DFT results

MoW2Se3Te3 in P3m1, at 4 GPa | r2SCAN+rVV10 | change in volume -7.349 %
W2Ir4CuNi in P4/nmm, under biaxial strain of +3% in the (001) plane | r2SCAN | theoretical band gap 0.00 eV
WRh3 in P63/mmc | LDA | density of states within about 0.2 eV of the Fermi level 0.711 states/eV per atom
C12H10Cl2HgN2O4 in P-1, at 2 GPa | HSE06+D3 | theoretical smallest direct gap 3.203 eV
Au2Cu2O3 in I41/amd | MACE-MPA-0 (machine-learned potential) | shear modulus (Hill average) 17.35 GPa | Young's modulus (Hill average) 49.03 GPa | elastic constant C11 114.9 GPa | elastic constant C12 59.85 GPa | elastic constant C13 92.92 GPa | elastic constant C33 195.9 GPa
BaLuCuS2Se in Cmcm, with the lattice vectors of BaLaCuS2Se | r2SCAN | electron effective mass 0.58 m_e
MoPd5 in P-62m | HISS | density of states within about 0.2 eV of the Fermi level 0.526 states/eV per atom
FeCoPd2 in Pmmm | SevenNet-l3i5 (machine-learned potential) | bulk modulus 185 GPa
TiSn2S3Se3 in R3 | MS-PBEl (remark: doubtful: the gap is so narrow that the bands may be inverted) | hole mass (harmonic mean over directions) 0.377 m_e
CaMgTi4O10 in Amm2 | PET-OMat-S+D3(BJ) (machine-learned potential) | volume 14.0 Å³/atom
body-centered cubic tin, at 4.5 GPa | mBEEF | density of states within about 0.2 eV of the Fermi level 0.513 states/eV per atom | mean Fermi velocity 16.57 10⁵ m/s
ruthenium tetraphosphide (RuP4) in C2221, with the lattice vectors of FeP4 | r2SCAN | hole mass (harmonic mean over directions) 0.320 m_e
LiTaRhTl in F-43m | PBEsol | hole mass (harmonic mean over directions) 0.402 m_e | shear modulus (Hill average) 60.72 GPa | Young's modulus (Hill average) 161.5 GPa | elastic constant C11 204.4 GPa | elastic constant C12 134.6 GPa
Mg3Co4Ga in P4/mmm | PBEsol (remark: without LO-TO splitting) | highest zone-center phonon 323 cm-1
YScCu2O2Se2 in P4mm | HSE06 | theoretical band gap 2.24 eV
Mo3S4 in R-3, at 9 GPa | PBEsol | volume 17.0 Å³/atom [experiment: Mo3S4 (R-3) at ambient pressure: volume 18.99 Å³/atom (diffraction)]